Calculated properties

Within r2SCAN, the vanadium cobalt phosphide VCoP2 (P-3m1) is found to have a maximum local magnetic moment of 1.20 μ_B, a saturation magnetic polarisation Js of 0.00 T, a magnitude of the spin polarisation P at the Fermi energy of 0.0 % and an energy gain of the FM state over the most stable alternative spin configuration of -41 meV per magnetic atom.

NaOsO2Cl2 (Amm2) was studied in r2SCAN (remark: the magnetic order is undecided), where its maximum local magnetic moment equals 0.07 μ_B, its saturation magnetic polarisation Js equals 0.02 T, its magnitude of the spin polarisation P at the Fermi energy equals 1 % and its energy gain of the FM state over the most stable alternative spin configuration equals 3 meV per magnetic atom.

NaDyPb2 (P4/mmm) was studied in r2SCAN (remark: 4f moments left out; the magnetic order is undecided), where its maximum local magnetic moment equals 0.15 μ_B, its saturation magnetic polarisation Js equals 0.02 T, its magnitude of the spin polarisation P at the Fermi energy equals 2 % and its energy gain of the FM state over the most stable alternative spin configuration equals 3 meV per magnetic atom.

intermetallic KHgSn (P63/mmc) was studied in r²SCAN+rVV10, where its maximum local magnetic moment equals 0.15 μ_B, its saturation magnetic polarisation Js equals 0.07 T and its magnitude of the spin polarisation P at the Fermi energy equals 21 %.

Within r2SCAN, the cobalt rhodium hydride CoRh2H8 (P4/mmm) is found to have a maximum local magnetic moment of 1.04 μ_B, a saturation magnetic polarisation Js of 0.15 T, a magnitude of the spin polarisation P at the Fermi energy of 4 % and an energy gain of the FM state over the most stable alternative spin configuration of 36.3 meV per magnetic atom.

Cr3Pt (Pm-3n) was studied in r2SCAN, where its maximum local magnetic moment equals 2.64 μ_B, its saturation magnetic polarisation Js equals 0.00 T, its magnitude of the spin polarisation P at the Fermi energy equals 0.0 % and its energy gain of the FM state over the most stable alternative spin configuration equals -394 meV per magnetic atom.

the manganese rhodium hydride MnRh2H (I-4m2) was studied in r2SCAN, where its maximum local magnetic moment equals 3.63 μ_B, its saturation magnetic polarisation Js equals 0.00 T, its magnitude of the spin polarisation P at the Fermi energy equals 0.0 % and its energy gain of the FM state over the most stable alternative spin configuration equals -175 meV per magnetic atom.

Within r2SCAN, intermetallic Na2Ra (Fd-3m) (remark: the magnetic order is undecided) is found to have a maximum local magnetic moment of 0.16 μ_B, a saturation magnetic polarisation Js of 0.00 T and a magnitude of the spin polarisation P at the Fermi energy of 0.0 %.

Within r2SCAN, perovskite-type YRh3B (Pm-3m) (remark: the magnetic order is undecided) is found to have a maximum local magnetic moment of 0.19 μ_B, a saturation magnetic polarisation Js of 0.09 T, a magnitude of the spin polarisation P at the Fermi energy of 3 % and an energy gain of the FM state over the most stable alternative spin configuration of 2 meV per magnetic atom.

rhombohedral double perovskite Sr2CrOsO6 was studied in r2SCAN, where its maximum local magnetic moment equals 2.21 μ_B, its saturation magnetic polarisation Js equals 0.00 T and its energy gain of the FM state over the most stable alternative spin configuration equals -270 meV per magnetic atom. In experiments on it, the ordered moment is 2.03 μB (for Cr, 2 K, neutron powder diffraction) and the saturation moment per atom is 0.022 μB (polycrystal, 4.5 K, vibrating-sample magnetometry up to 35 T).

the lithium phosphide Li4P (I41/amd) was studied in r2SCAN, where its maximum local magnetic moment equals 0.08 μ_B, its saturation magnetic polarisation Js equals 0.10 T, its magnitude of the spin polarisation P at the Fermi energy equals 18 % and its energy gain of the FM state over the most stable alternative spin configuration equals 38 meV per magnetic atom.

trirutile Cr2WO6 was studied in r²SCAN+U, where its maximum local magnetic moment equals 2.40 μ_B, its saturation magnetic polarisation Js equals 0.00 T and its energy gain of the FM state over the most stable alternative spin configuration equals -10 meV per magnetic atom. When Cr2WO6 (P42/mnm) is measured, the ordered moment is 2.1 μB (tetragonal, for Cr, neutron diffraction).

the lithium cobalt phosphide LiCoP (P4/nmm) was studied in r2SCAN (remark: the magnetic order is undecided), where its maximum local magnetic moment equals 0.45 μ_B, its saturation magnetic polarisation Js equals 0.13 T, its magnitude of the spin polarisation P at the Fermi energy equals 45 % and its energy gain of the FM state over the most stable alternative spin configuration equals 0.0 meV per magnetic atom.

intermetallic ThOs3Al2 (P6/mmm) was studied in r2SCAN (remark: the magnetic order is undecided), where its maximum local magnetic moment equals 0.53 μ_B, its saturation magnetic polarisation Js equals 0.00 T, its magnitude of the spin polarisation P at the Fermi energy equals 0.0 % and its energy gain of the FM state over the most stable alternative spin configuration equals -2 meV per magnetic atom.

YTiGeH (I4/mmm) was studied in r2SCAN (remark: the magnetic order is undecided), where its maximum local magnetic moment equals 0.67 μ_B, its saturation magnetic polarisation Js equals 0.14 T, its magnitude of the spin polarisation P at the Fermi energy equals 6 % and its energy gain of the FM state over the most stable alternative spin configuration equals 0.0 meV per magnetic atom.

Within r²SCAN+rVV10, the sodium chromium titanium sulfide NaCrTiS4 (Pm) is found to have a maximum local magnetic moment of 2.68 μ_B, a saturation magnetic polarisation Js of 0.00 T and an energy gain of the FM state over the most stable alternative spin configuration of -14 meV per magnetic atom.

LiTi2Al3 (Cmmm) was studied in r2SCAN (remark: the magnetic order is undecided), where its maximum local magnetic moment equals 0.35 μ_B, its saturation magnetic polarisation Js equals 0.00 T, its magnitude of the spin polarisation P at the Fermi energy equals 0.0 % and its energy gain of the FM state over the most stable alternative spin configuration equals -2 meV per magnetic atom.

Within r2SCAN, CeIrSi2 (Cmcm) is found to have a maximum local magnetic moment of 0.66 μ_B, a saturation magnetic polarisation Js of 0.00 T, a magnitude of the spin polarisation P at the Fermi energy of 0.0 % and an energy gain of the FM state over the most stable alternative spin configuration of -4.9 meV per magnetic atom.

Within r²SCAN+rVV10, the cesium chromium tin bromide Cs2CrSnBr6 (P4/mmm) (remark: the magnetic order is undecided) is found to have a maximum local magnetic moment of 3.64 μ_B, a saturation magnetic polarisation Js of 0.14 T and an energy gain of the FM state over the most stable alternative spin configuration of 4 meV per magnetic atom.

Within r2SCAN, OsP (Pnma) is found to have a maximum local magnetic moment of 0.21 μ_B, a saturation magnetic polarisation Js of 0.00 T, a magnitude of the spin polarisation P at the Fermi energy of 0.0 % and an energy gain of the FM state over the most stable alternative spin configuration of -11.6 meV per magnetic atom.

Within r2SCAN, intermetallic LiLuTl2 (P4/mmm) (remark: the magnetic order is undecided) is found to have a maximum local magnetic moment of 0.12 μ_B, a saturation magnetic polarisation Js of 0.03 T, a magnitude of the spin polarisation P at the Fermi energy of 1 % and an energy gain of the FM state over the most stable alternative spin configuration of 1 meV per magnetic atom.

antiperovskite Co3AlC was studied in r2SCAN, where its maximum local magnetic moment equals 0.99 μ_B, its saturation magnetic polarisation Js equals 0.65 T, its magnitude of the spin polarisation P at the Fermi energy equals 5 % and its energy gain of the FM state over the most stable alternative spin configuration equals 19.2 meV per magnetic atom.

molybdenum trifluoride (R-3c) was studied in r2SCAN, where its maximum local magnetic moment equals 1.70 μ_B. Measurements on MoF3 (R-3c) find an ordered moment of 3 μB (distorted ReO3 type, for Mo).

Within PBE, ScMnPd6 (Fm-3m) is found to have a maximum local magnetic moment of 3.89 μ_B, a saturation magnetic polarisation Js of 0.38 T, a magnitude of the spin polarisation P at the Fermi energy of 9 % and an energy gain of the FM state over the most stable alternative spin configuration of 28 meV per magnetic atom.